Simulation summary

When dititanium nitride (Ti2N) [P-3m1] (on the lattice of Hf2N) is calculated with GGA-PBEsol (remark: doubtful: a control may not isolate what it is meant to, or may not be quite as described), the near-Fermi-level density of states (DOS, window half-width ≈ 0.2 eV) is 0.990 states/eV per atom, the Drude plasma energy ħω_p averaged over directions is 3.041 eV, the in-plane Drude plasma frequency is 2.747 eV, the Drude plasma energy ħω_p along the c axis is 3.557 eV, the ρ_0λ averaged over transport directions is 13.30 10⁻¹⁶ Ω m² and the ab-plane ρ × λ is 15.56 10⁻¹⁶ Ω m².
We ran r²SCAN on Hf2TiAl [P4/mmm] and found that its near-Fermi-level density of states (DOS, window half-width ≈ 0.2 eV) is 0.882 states/eV per atom, its average electron speed at the Fermi level is 2.224 10⁵ m/s, its Drude plasma energy ħω_p averaged over directions is 3.491 eV, its in-plane Drude plasma frequency is 3.535 eV, its Drude plasma energy ħω_p along the c axis is 3.402 eV and its ρ_0λ averaged over transport directions is 13.35 10⁻¹⁶ Ω m².
We ran r²SCAN+SOC on HfMg [P4/nmm] and found that its near-Fermi-level density of states (DOS, window half-width ≈ 0.2 eV) is 0.421 states/eV per atom and its average electron speed at the Fermi level is 4.600 10⁵ m/s.
When BaCuAlSi2 [I-4m2] is calculated with N12-SX, the near-Fermi-level density of states (DOS, window half-width ≈ 0.2 eV) is 0.144 states/eV per atom.
When RbMoTeO6 [P312] is calculated with PBEsol+U (remark: doubtful: a missing or small moment may come from starting with too little spin, or none), the near-Fermi-level density of states (DOS, window half-width ≈ 0.2 eV) is 0.198 states/eV per atom.
We ran HSE on Zr2Zn [I4/mmm] and found that its near-Fermi-level density of states (DOS, window half-width ≈ 0.2 eV) is 0.663 states/eV per atom and its average electron speed at the Fermi level is 4.214 10⁵ m/s.
We ran LAK on FeGe2 [I4/mcm] and found that its near-Fermi-level density of states (DOS, window half-width ≈ 0.2 eV) is 0.330 states/eV per atom, its spin polarisation of the electronic states near the Fermi level is 12.96 % and its largest local spin magnetic moment μ_spin is 2.275 Bohr magnetons. When FeGe2 (I4/mcm) is measured, the ordered moment is 1.2 μB (tetragonal Al2Cu type, for Fe).
When ZrCoSi2 [R-3m] is calculated with AM05, the near-Fermi-level density of states (DOS, window half-width ≈ 0.2 eV) is 0.557 states/eV per atom, the average electron speed at the Fermi level is 4.176 10⁵ m/s, the Drude plasma energy ħω_p averaged over directions is 4.460 eV, the in-plane Drude plasma frequency is 4.866 eV, the Drude plasma energy ħω_p along the c axis is 3.509 eV and the ρ_0λ averaged over transport directions is 11.22 10⁻¹⁶ Ω m².
We ran HISS on SrTiPt2Ga [I-4m2] (-1.5% biaxial strain in the (001) plane, other dimensions held) and found that its near-Fermi-level density of states (DOS, window half-width ≈ 0.2 eV) is 0.675 states/eV per atom, its energy difference ΔE with respect to the unstrained lattice is 6.801 meV/atom and its average in-plane normal stress (+ tensile, − compressive) is -3.644 GPa.
We ran optB86b-vdW on TiMnIrNi [Pmmm] (remark: not the ground state) and found that its near-Fermi-level density of states (DOS, window half-width ≈ 0.2 eV) is 0.802 states/eV per atom, its average electron speed at the Fermi level is 3.037 10⁵ m/s, its spin polarisation of the electronic states near the Fermi level is -40.64 % and its largest local spin magnetic moment μ_spin is 3.135 Bohr magnetons.
When La2Pt2Hg [Immm] is calculated with WC, the near-Fermi-level density of states (DOS, window half-width ≈ 0.2 eV) is 0.581 states/eV per atom.
We ran r²SCAN+rVV10 on MgIn3O [Pm-3m] and found that its near-Fermi-level density of states (DOS, window half-width ≈ 0.2 eV) is 0.427 states/eV per atom.
When HfTiNbN3 [I4mm] (at 1.5 GPa) is calculated with LDA, the near-Fermi-level density of states (DOS, window half-width ≈ 0.2 eV) is 0.335 states/eV per atom.
We ran HSE on ZrVCu2Ge4 [P4mm] and found that its near-Fermi-level density of states (DOS, window half-width ≈ 0.2 eV) is 0.141 states/eV per atom.
We ran SCAN on NbNi2Mg [P4/mmm] and found that its near-Fermi-level density of states (DOS, window half-width ≈ 0.2 eV) is 0.575 states/eV per atom and its average electron speed at the Fermi level is 3.889 10⁵ m/s.
When rock-salt ScS [Fm-3m] (-2.25% uniaxial strain along [001], other dimensions held) is calculated with SOGGA, the near-Fermi-level density of states (DOS, window half-width ≈ 0.2 eV) is 0.476 states/eV per atom, the average electron speed at the Fermi level is 7.857 10⁵ m/s, the energy difference ΔE with respect to the unstrained lattice is 8.878 meV/atom and the uniaxial stress σ (positive in tension) is -7.516 GPa.
When Sc2CdGa3 [P3m1] is calculated with WC, the near-Fermi-level density of states (DOS, window half-width ≈ 0.2 eV) is 0.457 states/eV per atom.
When zirconium disilicide (ZrSi2) [I4/mmm] is calculated with GGA-PBEsol, the near-Fermi-level density of states (DOS, window half-width ≈ 0.2 eV) is 0.763 states/eV per atom, the average electron speed at the Fermi level is 4.834 10⁵ m/s, the Drude plasma energy ħω_p averaged over directions is 6.255 eV, the in-plane Drude plasma frequency is 6.409 eV, the Drude plasma energy ħω_p along the c axis is 5.937 eV and the ρ_0λ averaged over transport directions is 7.696 10⁻¹⁶ Ω m².
When Sn2AsS [R-3m] (-3.6% uniaxial strain along [11-20]) is calculated with HSE, the near-Fermi-level density of states (DOS, window half-width ≈ 0.2 eV) is 0.396 states/eV per atom, the average electron speed at the Fermi level is 7.811 10⁵ m/s and the uniaxial stress σ (positive in tension) is -1.813 GPa.
When TiVGe2Si2 [C2] is calculated with HSEsol, the near-Fermi-level density of states (DOS, window half-width ≈ 0.2 eV) is 0.246 states/eV per atom.
When MnNi5 [Cmmm] is calculated with HISS, the near-Fermi-level density of states (DOS, window half-width ≈ 0.2 eV) is 0.305 states/eV per atom, the spin polarisation of the electronic states near the Fermi level is -26.65 % and the largest local spin magnetic moment μ_spin is 4.307 Bohr magnetons.
When V6PtAl [Pm-3] is calculated with AM05, the near-Fermi-level density of states (DOS, window half-width ≈ 0.2 eV) is 1.401 states/eV per atom.
When AuPd2Zn [P4/mmm] is calculated with rMS-RPBEl, the near-Fermi-level density of states (DOS, window half-width ≈ 0.2 eV) is 0.518 states/eV per atom.
When Lu2TiNbGe2 [P-4m2] is calculated with r²SCAN+D3(BJ), the near-Fermi-level density of states (DOS, window half-width ≈ 0.2 eV) is 0.677 states/eV per atom.
We ran LDA on gamma-molybdenum monocarbide [P-6m2] and found that its near-Fermi-level density of states (DOS, window half-width ≈ 0.2 eV) is 0.204 states/eV per atom and its average electron speed at the Fermi level is 5.874 10⁵ m/s.
When CsIn2 [Imma] is calculated with r²SCAN, the near-Fermi-level density of states (DOS, window half-width ≈ 0.2 eV) is 0.766 states/eV per atom.
When iron platinum (FePt) [P4/nmm] is calculated with HSE (remark: doubtful: it relaxed to a cell whose proportions differ from the given one's by over 8%), the near-Fermi-level density of states (DOS, window half-width ≈ 0.2 eV) is 0.299 states/eV per atom, the spin polarisation of the electronic states near the Fermi level is -21.84 % and the largest local spin magnetic moment μ_spin is 3.413 Bohr magnetons. In experiments on FePt (CuAuI type, P4/mmm), the ordered moment is 2.8 μB (for Fe, 300 K, ordered, moment parallel to c, neutron diffraction).
When MoSiC2 [P3m1] is calculated with GGA-PBEsol, the near-Fermi-level density of states (DOS, window half-width ≈ 0.2 eV) is 0.422 states/eV per atom, the G_VRH is 84.86 GPa, the Young's modulus E in the Hill approximation is 226.7 GPa, the elastic tensor component C11 is 344.0 GPa, the elastic tensor component C12 is 157.9 GPa and the elastic tensor component C13 is 152.0 GPa.
We ran HISS on Ga2NAs [R3m] (at 6 GPa) and found that its near-Fermi-level density of states (DOS, window half-width ≈ 0.2 eV) is 0.070 states/eV per atom.
We ran mBEEF on europium dicarbide (EuC2) [I4/mmm] and found that its near-Fermi-level density of states (DOS, window half-width ≈ 0.2 eV) is 1.827 states/eV per atom, its average electron speed at the Fermi level is 0.566 10⁵ m/s, its spin polarisation of the electronic states near the Fermi level is 95.89 % and its largest local spin magnetic moment μ_spin is 6.621 Bohr magnetons.
We ran GGA-PBEsol on Nb4RuAlC2 [P-6m2] and found that its near-Fermi-level density of states (DOS, window half-width ≈ 0.2 eV) is 0.482 states/eV per atom, its G_VRH is 107.8 GPa, its Young's modulus E in the Hill approximation is 277.8 GPa, its elastic tensor component C11 is 369.9 GPa, its elastic tensor component C12 is 155.0 GPa and its elastic tensor component C13 is 135.3 GPa.
We ran LDA on Hf2Ge [I4/mcm] (+4.5% shear strain between [001] and [110]) and found that its near-Fermi-level density of states (DOS, window half-width ≈ 0.2 eV) is 0.406 states/eV per atom.